Crystal & Symmetry & measured & Method & Result \\
\hline
hexagonal LiO & - & optical gap = 3.0 eV (powder, 295 K, UV/Vis diffuse reflectance) & HSE03 & calculated max. energy gap near E$_{F}$ 4.373 eV; calculated HOMO-LUMO gap 4.373 eV \\
Au$_{4}$Lu & No. 87 & - & r2SCAN & ρ 17.25 g/cm³; mean nearest-neighbour distance 2.955 Å; unit-cell parameter a 6.691 Å; unit-cell edge length c 4.139 Å; average distance from Au to its 12 nearest neighbors 2.971 Å \\